DFT results

monoclinic GeNi₈Si₇ (space group Pm, #6) (biaxially strained by +3% in the (100) plane) was studied in SevenNet-0 (machine-learned potential), where its mean atomic volume equals 12.6 Å^3/atom.
GeSn2N4 (space group Pm) was studied in PET-OMat-S (machine-learned potential), where its E_f equals 0.18 eV atom⁻¹.
Within PBEsol, γ′-CFe₄ (space group Pm-3m, #221) is found to have a ρ_calc of 7.604 g/cm^3, a mean nearest-neighbor separation of 2.013 Å, a unit-cell parameter a of 3.718 Å and an average C-site bond length (6 nearest neighbors) of 1.859 Å.
alpha-O₅V₂ (space group Pmmn, #59) was studied in PBEsol, where its unit-cell parameter a equals 3.543 Å, its b equals 11.59 Å, its unit-cell edge length c equals 4.259 Å, its ρ_calc equals 3.454 g/cm^3 and its mean nearest-neighbor separation equals 1.696 Å. Experimentally, O5V2 (Pmmn) has a = 3.571, b = 11.544, c = 4.383 Å (diffraction, on the paper's own axes) and a density of 3.4 g/cm³ (given as relative density).
Within PBEsol, trigonal GePbSn₂ (space group P3m1, #156) is found to have a mean atomic volume of 32.9 Å^3/atom.
Within GW (G0W0 from PBE), h-BN (under uniaxial strain of -2.4% in the [11-20] direction) is found to have a theoretical E_gap of 4.94 eV. Experiment gives unstrained BN (hexagonal layered, P63/mmc) a band gap of 6.08 eV (two-photon excitation spectroscopy).
cubic CrTe (space group Fm-3m, #225) was studied in r2SCAN, where its magnetic moment per atom equals 2.00 μB/atom. When CrTe (P63/mmc) is measured, the saturation moment per atom is 1.2 μB (extrapolated to 0 K).
Within PET-OMat-S (machine-learned potential), monoclinic In₂STe (space group P2₁/m, #11) (remark: doubtful) is found to have a mean atomic volume of 30.5 Å^3/atom.
tetragonal BrILi₂ (space group P4/mmm, #123) was studied in PET-OMat-S (machine-learned potential), where its elastic stiffness c44 equals 16.25 GPa, its VRH Poisson's ratio equals 0.232, its polycrystalline longitudinal sound velocity equals 3.258 km s⁻¹, its transverse sound velocity v_t of the polycrystalline aggregate equals 1.923 km s⁻¹ and its Debye temperature (elastic) equals 219.1 K.
hexagonal In₂Ni₃Pd (space group P-6m2, #187) (ε_biax = -1.5% in the (0001) plane, all other strains zero) was studied in PBEsol, where its mean nearest-neighbor separation equals 2.505 Å, its shortest In nearest-neighbour distance equals 2.484 Å and its distance from In to its farthest first-shell neighbor equals 2.869 Å.
tetragonal LaNaO₆Ti₂ (space group P4/mmm, #123) (biaxially strained by -1% in the (110) plane) was studied in PBE, where its mean atomic volume equals 11.8 Å^3/atom.
Within GFN1-xTB (tight binding), monoclinic CGe₂Si₃ (space group Cm, #8) (biaxially strained by +2% in the (010) plane) is found to have a mean atomic volume of 19.0 Å^3/atom.
Within MACE-MPA-0 (machine-learned potential), monoclinic O₆RuSnSr₂ (space group C2/m, #12) (remark: without LO-TO splitting) is found to have a highest optical phonon frequency at Γ of 668 cm^-1.
Within PBE, sudburyite (PdSb) (biaxially strained by +4.5% in the (10-10) plane) (remark: without LO-TO splitting) is found to have a highest optical phonon frequency at Γ of 150 cm^-1.
Within SevenNet-0 (machine-learned potential), tetragonal AuInPd₆ (space group P4/mmm, #123) (remark: without LO-TO splitting) is found to have a highest optical phonon frequency at Γ of 160 cm^-1.
BaCu2As2 (space group I4/mmm) was studied in SevenNet-l3i5 (machine-learned potential), where its E_f equals -0.52 eV atom⁻¹.